First-principles data

* Li3Fe6Ge4 [P6/mmm]: DFT (r2SCAN) largest atomic moment 2.44 μB, magnetisation 0.00 T, size of the spin polarisation at Fermi level 0.0 %, lead of parallel spins over the best other order -77.3 meV per magnetic atom
* V4Sb2H [I4/mmm]: DFT (r2SCAN) largest atomic moment 1.42 μB, magnetisation 0.00 T, size of the spin polarisation at Fermi level 0.0 %
* chalcopyrite copper iron disulfide: DFT (PBE) largest atomic moment 2.94 μB, magnetisation 0.00 T, size of the spin polarisation at Fermi level 0.0 %, lead of parallel spins over the best other order -400 meV per magnetic atom; vs experiment: ordered moment 3.57 μB (for Fe, at 4.2 K, by neutron diffraction, on a powdered natural specimen)
* beta-uranium disilicide [P6/mmm]: DFT (r2SCAN) largest atomic moment 2.08 μB, magnetisation 0.00 T, size of the spin polarisation at Fermi level 0.0 %, lead of parallel spins over the best other order -63 meV per magnetic atom
* K2MoBr5 [P4/mmm]: r²SCAN+rVV10 largest atomic moment 2.08 μB, magnetisation 0.00 T, lead of parallel spins over the best other order -61 meV per magnetic atom
* EuIr4Si2 [Cmmm]: DFT (r2SCAN) largest atomic moment 6.63 μB, magnetisation 0.69 T, size of the spin polarisation at Fermi level 49 %, lead of parallel spins over the best other order 6 meV per magnetic atom
* K2CoMo3O11 [C2/c]: r²SCAN+U largest atomic moment 2.58 μB, magnetisation 0.00 T, lead of parallel spins over the best other order -14 meV per magnetic atom
* NiFe4S4 [Cmcm]: r²SCAN+rVV10 largest atomic moment 2.87 μB, magnetisation 0.25 T, size of the spin polarisation at Fermi level 19 %, lead of parallel spins over the best other order -143 meV per magnetic atom
* Ni4Rh3Pt [P-4m2]: DFT (PBE) largest atomic moment 0.55 μB, magnetisation 0.32 T, size of the spin polarisation at Fermi level 11 %, lead of parallel spins over the best other order 4 meV per magnetic atom
* Mn15CrO24 [R-3]: r²SCAN+U largest atomic moment 3.42 μB, lead of parallel spins over the best other order 6.4 meV per magnetic atom
* manganese copper nitride (Mn3CuN) [P4/mmm]: DFT (r2SCAN) largest atomic moment 3.44 μB, magnetisation 0.00 T, size of the spin polarisation at Fermi level 0.0 %, lead of parallel spins over the best other order -197 meV per magnetic atom; vs experiment: ordered moment 2.85 μB (tetragonal, for Mn, Mn I and II sites, approximate)
* Ag5Pb2O6 [C2/m]: DFT (r2SCAN) largest atomic moment 0.20 μB, magnetisation 0.05 T, size of the spin polarisation at Fermi level 89 %, lead of parallel spins over the best other order 34 meV per magnetic atom
* BaTcO3 [P63/mmc]: DFT (r2SCAN) largest atomic moment 1.39 μB, magnetisation 0.00 T, lead of parallel spins over the best other order -129 meV per magnetic atom
* Rb2MnSe2 [Ibam]: DFT (r2SCAN) largest atomic moment 4.21 μB, magnetisation 0.00 T, lead of parallel spins over the best other order -135 meV per magnetic atom
* lithium manganese dioxide (LiMnO2) [P21]: r²SCAN+U+rVV10 largest atomic moment 3.29 μB, magnetisation 0.00 T, lead of parallel spins over the best other order -63 meV per magnetic atom; vs experiment: LiMnO2 (Pmmn): ordered moment 3.69 μB (for Mn, at 11 K, by neutron diffraction, on a powder)
* AgSnF6 [I4/mmm]: DFT (r2SCAN) largest atomic moment 0.62 μB, magnetisation 0.00 T, lead of parallel spins over the best other order -10.1 meV per magnetic atom